Computed values

Nb<sub>2</sub>CPb (P6<sub>3</sub>/mmc); LAK; density of states within about 0.2 eV of the Fermi level: 0.420 states/eV per atom
ZrTe<sub>2</sub>I<sub>2</sub>, two-dimensional crystal; PET-OMat-S (machine-learned potential) (remark: without LO-TO splitting); highest zone-center phonon: 225 cm⁻¹
BaK2S2 (P-3m1), -0.5% uniaxial strain along [11-20]; PW91+SOC; theoretical band gap: 2.84 eV
SiGe (P-3m1), -2.4% biaxial strain in the (0001) plane; PET-OMat-S (machine-learned potential); lowest optical phonon at the zone centre (negative if imaginary): 55.19 cm⁻¹
B2 RuGa (Pm-3m); DFT (PBE); lattice constant a: 3.029 Å; density: 10.21 g/cm³; mean distance to the nearest neighbour: 2.623 Å; vs experiment: a = 3.01 Å (diffraction)
Hf2ZrCN2 (I4/mmm); RPBE; density of states within about 0.2 eV of the Fermi level: 0.233 states/eV per atom
Sc2Zn2CP2 (P-6m2); DFT (PBE); density of states at the Fermi level: 0.197 states/eV per atom
Hf<sub>3</sub>ZrO<sub>8</sub> (P-43m); revPBE (remark: without LO-TO splitting); highest zone-center phonon: 700 cm⁻¹
BiSbTe<sub>3</sub> (Cc); HSE06@PBE; theoretical smallest direct gap: 0.917 eV
Ge<sub>2</sub>SiN<sub>4</sub> (Cc), +2.25% shear strain between [010] and [001]; optB88-vdW (remark: doubtful); hole mass (harmonic mean over directions): 1.432 m_e
Ge<sub>3</sub>Si (P3m1), -4.5% biaxial strain in the (0001) plane; Tersoff (force field); energy relative to the unstrained cell: 56.85 meV/atom; mean in-plane stress, positive in tension: -9.783 GPa
Cd<sub>3</sub>SeTe<sub>2</sub> (I-4m2); bond-order (force field); volume: 31.7 Å³ per atom